Calculated properties

Q: What does HSE06 hybrid DFT give for VLi<sub>2</sub>NaS<sub>2</sub>Se<sub>2</sub> (Cmm2, No. 35)?
A: The theoretical band gap is 2.68 eV.

Task: estimate the revM11 result for half-Heusler SnPdHf (+2.4% biaxial strain in the (111) plane, other dimensions held).
Answer: theoretical band gap 3.91 eV

Q: What does HSE06 hybrid DFT give for GaAlN2 (P4/nmm) (+3% shear strain between [110] and [001])?
A: The theoretical band gap is 3.27 eV.

Experiment gives unstrained NbLaO4 (monoclinic fergusonite, C2/c) a band gap of 4.35 eV (powder, UV-vis diffuse reflectance).
Q: What does HSE06 hybrid DFT give for tetragonal NbLaO<sub>4</sub> (-0.8% biaxial strain in the (001) plane)?
A: The theoretical band gap is 5.90 eV.

Task: estimate the r2SCAN meta-GGA result for ZnCuYMg (F-43m, No. 216).
Answer: theoretical band gap 0.00 eV

Task: estimate the GW (G0W0@r2SCAN) result for CaAg<sub>2</sub>Cl<sub>4</sub> (C2/m, No. 12).
Answer: theoretical band gap 4.54 eV

Q: What does DD-RSH-CAM give for TiZrBa<sub>2</sub>N<sub>4</sub> (P4mm, No. 99) (+2.4% biaxial strain in the (001) plane)?
A: The theoretical band gap is 2.36 eV.

Q: What does PBEsol0 give for Al<sub>3</sub>GaAsSb<sub>3</sub> (R3m, No. 160) (+3% uniaxial strain along [1-100], other dimensions held)?
A: The theoretical band gap is 1.23 eV.